How well do first-principles methods describe TbAg3(CN)6·3H2O (P63/mcm)?

### Volume
| source | value | notes |
|---|---|---|
| r2SCAN+rVV10 | 13.01 Å³/atom | calculated |
| measured | 14.15 Å³/atom | 290 K, diffraction |